1. Br6CrMgRb in P312: HLE16 (remark: doubtful) hole mass (harmonic mean over directions) 5.825 m_e
2. Ni9GeSb2 in P4/mmm, -2% uniaxial strain along [001]: PET-OMat-S (machine-learned potential) energy relative to the unstrained cell 2.260 meV/atom, uniaxial stress, positive in tension -2.906 GPa
3. ordered CuI0.75Cl0.25 in P-43m, (001) in-plane biaxial strain of -1%: GFN1-xTB (tight binding) mean electron mass 0.22 electron masses
4. RhAuCu4 in Pmmm, +1.5% biaxial strain in the (001) plane: r2SCAN volume 13 Å³ per atom
5. β-silver gallium oxide, (100) in-plane biaxial strain of +1%: r2SCAN longest distance from Ga to its first shell of neighbours 1.855 Å, strain normal to the (100) plane -1.637 %
6. Sr3Mg2P4 in C2/m, +2% biaxial strain in the (100) plane, other dimensions held: PET-OMat-S (machine-learned potential) energy relative to the unstrained cell 6.972 meV/atom, mean in-plane stress, positive in tension 2.152 GPa
7. wurtzite indium nitride in P63mc: HSE06 calculated band gap 0.5 eV [observed: band gap 0.7 eV (wurtzite, 298 K, approximate)]
8. Ag3Cu4Pt in Pmm2, (100) biaxial strain, ε∥ = +1.5%, ε⊥ = 0: r2SCAN mean distance to the nearest neighbour 2.646 Å, shortest distance from Pt to its first shell of neighbours 2.622 Å, longest distance from Pt to its first shell of neighbours 2.886 Å
9. PbBi2Te2Se2 in P2/m, +3% uniaxial strain along [100]: r2SCAN+rVV10 lattice constant a 7.669 Å, lattice constant b 4.297 Å, lattice constant c 14.03 Å, density 7.593 g/cm³, mean distance to the nearest neighbour 3.021 Å, shortest distance from Se to its first shell of neighbours 2.889 Å
10. CoS6Ti3 in R-3: r2SCAN lattice constant a 5.851 Å, lattice constant c 16.70 Å, density 3.974 g/cm³, mean distance to the nearest neighbour 2.354 Å
11. Te2AsPCl2 in Cm: rVV10 lowest optical phonon at the zone centre (negative if imaginary) 28.38 cm⁻¹
12. CrHfN4Ti2 in R3m, at 6 GPa: PBEsol net moment 0.3 μB per atom
13. LuScMn4C4 in F222, +1.2% biaxial strain in the (001) plane: r2SCAN longest distance from C to its first shell of neighbours 2.017 Å, strain normal to the (001) plane -1.242 %
14. C6H4Br2O2S in Pc: rVV10 (remark: doubtful) hole mass (harmonic mean over directions) 3.621 m_e
15. ordered Cd0.25Hg0.25Zn0.5Te in Cm, (001) in-plane biaxial strain of -0.5%: r2SCAN volume 32 Å³ per atom
16. WSnS2Se2 in P-3m1: HSE06 calculated band gap 0.0 eV
17. AlGaNAs in Pmm2, Pmm2 order with 22% unlike pairs: r2SCAN volume 16 Å³ per atom
18. CaFS2Sb in P4/nmm: LDA (remark: doubtful: it includes the strain energy of another functional's geometry) energy of formation -1.9 eV per atom
19. CaI4V in P2/m: HSE06+D3(BJ) calculated band gap 3.6 eV
20. BeCdSe3Zn in Imm2: PET-OMAD-S (machine-learned potential) shear modulus (Hill average) 26.26 GPa, Young's modulus (Hill average) 69.06 GPa, Poisson's ratio (Hill average) 0.315, longitudinal speed of sound in a polycrystal 4.284 km/s, transverse speed of sound in a polycrystal 2.227 km/s, elastic Debye temperature 264.2 K
21. Ag7Ga2 in P-3m1: PBEsol volume 17 Å³ per atom
22. Ag2HgGeSeTe3 in Ama2: r2SCAN energy of formation -0.1 eV per atom
23. AuBi2LaZn in P3m1: PBEsol (remark: without LO-TO splitting) top optical phonon 155 cm⁻¹
24. P (phosphorus) in Pm-3m: LDA volume 14 Å³ per atom [observed: P (Cmce): volume 19.03 Å³/atom (293 K, diffraction)]